First-principles data

| Formula | Space group | System | Method | Remark | Result | experiment |
|---|---|---|---|---|---|---|
| trigonal MgZn2O3 | P3m1 | biaxial ε_∥ = -2%, (0001) plane | SCAN | - | calculated min. direct gap 1.694 eV | MgZn2O3 (alloy, P63mc): band gap = 3.99 eV (film, optical transmission) |
| monoclinic WMoSe2Te2 | Cm | uniaxial [010] strain of +1.2% | rev-vdW-DF2 | - | cell volume per atom 23.2 Å³/atom | - |
| monoclinic Mg4Bi2BrCl | P2/m | - | HSE06@PBE | doubtful: the cells may differ in a second way, such as a distortion that only some of them made, so their differences needn't come from the stated change | calculated electronic band gap 1.24 eV | - |
| monoclinic barium bismuth oxide | C2/m | - | DFT-PBEsol | - | density of states within about 0.2 eV of the Fermi energy 0.040 states/eV per atom | - |